Computed values

| compound | space group | system | experimental value | theory | remark | result |
|---|---|---|---|---|---|---|
| AlBNP | P-6m2 | neutral B-on-P antisite, 48-atom cell, from the pure elements | - | r²SCAN+rVV10 | doubtful: it includes the strain energy of another functional's geometry | defect formation energy 2.30 eV |
| Rh2O3 | R-3c | (0001) surface, 9.4 Å film | - | DFT (PBE) | - | electron affinity 4.55 eV |
| ZrTiN<sub>2</sub> | No. 166 | neutral oxygen at an interstitial site, 28-atom supercell, referenced to the pure elements | - | WC | doubtful: it includes the strain energy of another functional's geometry | defect formation energy 0.71 eV |
| Sr<sub>3</sub>P<sub>4</sub>(010) surface | No. 43 | 4.3 Å thick film | - | hybrid DFT (HSE06) | - | calculated smallest direct gap 2.001 eV |
| ThPTe | No. 129 | - | - | SevenNet-l3i5 (machine-learned potential) | - | elastic constant C11 106.0 GPa; elastic constant C12 48.94 GPa; elastic constant C13 59.36 GPa; elastic constant C33 110.2 GPa; elastic constant C44 -0.21 GPa |
| β-trigermanium tetranitride(0001) surface | No. 176 | 6.2 Å thick film | - | DFT (LDA) | - | electron affinity 5.00 eV |
| tetragonal magnesium dihydride | - | - | volume 10.27 Å³/atom (diffraction) | SevenNet-l3i5 (machine-learned potential) | - | volume 10.2 Å³ per atom |
| ScGa<sub>2</sub>AlN<sub>4</sub> | No. 111 | neutral aluminum antisite on the scandium site, 32-atom supercell, referenced to the pure elements | - | revTPSS | doubtful: it includes the strain energy of another functional's geometry | defect formation energy -0.29 eV |
| Si<sub>2</sub>CGe(100) surface | No. 31 | 6.9 Å thick film | - | DFT (PBE) | - | mean distance to the nearest neighbour 1.990 Å; distance between the film's outermost nuclei 6.316 Å; shortest distance between two atoms 1.812 Å |
| Na<sub>14</sub>Mn<sub>2</sub>O<sub>9</sub> | No. 147 | - | - | SCAN | - | largest spin moment on one atom 4.351 μB |
| Sn<sub>3</sub>Si<sub>5</sub> | No. 156 | gallium incorporated on the silicon sublattice (site 4 of 5), 1 out of 20 | - | DFT (PBEsol) | - | density of states within about 0.4 eV of the Fermi level 0.188 states/eV per atom |
| Ge<sub>3</sub>Si<sub>3</sub>N<sub>8</sub> | No. 174 | neutral copper at an interstitial site, 28-atom supercell, referenced to the pure elements | - | PET-OMAD-S (machine-learned potential) | - | defect formation energy 1.68 eV |